Task: estimate the HSE result for cubic BZO (Pm-3m).
Answer: volume 15 Å³ per atom
As measured, it has a volume of 14.73 Å³/atom (diffraction).

Q: What does HSE give for cubic perovskite URbO3?
A: The volume is 16 Å³ per atom.
In the lab, URbO3 (Pm-3m) shows a volume of 16.15 Å³/atom (diffraction).

Task: estimate the r²SCAN result for rhombohedral GdNaSe2 (R-3m).
Answer: volume 26 Å³ per atom

Q: What does r²SCAN give for orthorhombic WCrN2 (Pmm2) ((001) in-plane biaxial strain of -0.8%)?
A: The volume is 9 Å³ per atom.

Q: What does r²SCAN give for cubic Rb3SbBr6 (Fm-3m)?
A: The volume is 43 Å³ per atom.

Q: What does r2SCAN+D3(BJ) give for trigonal Nb2Cu3S8 (P-3m1)?
A: The volume is 21 Å³ per atom.

Task: estimate the WC result for orthorhombic AuLaCaSSe2 (Cmcm).
Answer: volume 24 Å³ per atom

Q: What does vdW-DF2 give for tetragonal HfTl2MgTe4 (P4_2/mcm)?
A: The volume is 38 Å³ per atom.

Q: What does GGA-PBEsol give for hexagonal CaF2 (calcium fluoride) (P6_3/mmc) (under 8 GPa pressure)?
A: The volume is 11 Å³ per atom.
Experiment gives CaF2 (Fm-3m) at ambient pressure a volume of 13.59 Å³/atom (diffraction).

Q: What does r²SCAN give for rhombohedral Al4B3P3As4 (R3m)?
A: The volume is 18 Å³ per atom.

Q: What does MACE-MPA-0 (machine-learned potential) give for monoclinic SrRuO3 (SRO) (P2_1/m)?
A: The volume is 14 Å³ per atom.
In experiments on SrRuO3 (Pnma), the volume is 12.08 Å³/atom (diffraction).

Task: estimate the BEEF-vdW result for hexagonal Ta2Ca3O3S4 (P6_3).
Answer: volume 19 Å³ per atom

Q: What does rev-vdW-DF2 give for monoclinic SiS3 (P2_1/m) (under 1.5 GPa pressure)?
A: The volume is 17 Å³ per atom.

Q: What does EAM (force field) give for tetragonal CuMg2 (P4/mmm)?
A: The volume is 23 Å³ per atom.
In the lab, CuMg2 (Fddd) shows a volume of 18.22 Å³/atom (diffraction).

Task: estimate the r²SCAN result for ZrMo2SiC4 (P3m1).
Answer: volume 13 Å³ per atom

Q: What does PET-OMat-S (machine-learned potential) give for rhombohedral Nb4C3P (R-3m)?
A: The volume is 13 Å³ per atom.